Computed values

PBEsol+DMFT run on AuMnPd₄ (space group P1̄) finished: largest lasting moment of a d shell in the paramagnet = 4.088 μB, largest instantaneous moment of a d shell = 4.166 μB
PET-OMat-S+D3(BJ) (machine-learned potential) run on Ga₄SSe₃ (space group Pm) finished: volume = 24 Å³ per atom
GGA-PBEsol run on Rb2MgZnF6 (space group Fm-3m) finished: lowest optical phonon at the zone centre (negative if imaginary) = 105.6 cm⁻¹
GGA-PBEsol run on GeSiSn₂ (space group P6̄m2) finished: calculated band gap = 0.0 eV
GGA-PBEsol run on MnFe5Ni2 (space group P4/mmm) finished: energy of formation = 0.1 eV per atom
SevenNet-0 (machine-learned potential) run on Cd₅Hg₂S₇ (space group I4̄m2) finished: elastic constant C44 = 17.16 GPa, Poisson's ratio (Hill average) = 0.401, longitudinal speed of sound in a polycrystal = 3.455 km/s, transverse speed of sound in a polycrystal = 1.408 km/s, elastic Debye temperature = 159.1 K
PET-OMat-S (machine-learned potential) run on PtSi₃Zr (space group P2/m) finished: bulk modulus = 144 GPa
HSE run on AgCuHfRb₂Te₄ (space group C222), at p = 3 GPa finished: volume = 31 Å³ per atom
GGA-PBEsol run on Lu₃Ni₂Pd (space group P4/mmm), -1% isotropic strain within the (100) plane finished: volume = 18 Å³ per atom
r²SCAN run on AlCu₄Lu₅ (space group P4/mmm) finished: density = 9.814 g/cm³, mean distance to the nearest neighbour = 2.915 Å, lattice constant a = 3.372 Å, lattice constant c = 17.20 Å, mean distance from the Lu site to its first shell of neighbours = 3.026 Å
GGA-PBEsol run on AlB₂Mn₂ MAB phase finished: lattice constant a = 2.870 Å, lattice constant b = 11.00 Å, lattice constant c = 2.798 Å, density = 5.960 g/cm³, mean distance to the nearest neighbour = 1.991 Å, shortest distance from Al to its first shell of neighbours = 2.261 Å [observed: a = 2.918, b = 11.038, c = 2.893 Å (orthorhombic Fe2AlB2-type MAB phase, single crystal, on the paper's own axes)]
PBEsol+DMFT run on quaternary Heusler CrFeCoGe (space group F-43m) finished: largest lasting moment of a d shell in the paramagnet = 2.349 μB, largest instantaneous moment of a d shell = 2.882 μB
PBEsol+D3(BJ) run on LuI3 (space group P63/m), +5.4% shear strain between [0001] and [11-20] (remark: doubtful: the differences between the cells may be largely numerical noise or rounding) finished: mean electron mass = 0.72 electron masses
GGA-PBEsol run on WGe2 (space group I4/mmm) finished: energy of formation = 0.0 eV per atom
HSE run on Co₂Ni₅Rh₄ (space group P1̄) finished: density of states within about 0.4 eV of the Fermi level = 0.319 states/eV per atom, spin polarisation near the Fermi level = -21.31 %, largest spin moment on one atom = 2.372 μB
r²SCAN run on AgCsRbSb (space group P2₁/m) finished: hole mass (harmonic mean over directions) = 1.896 m_e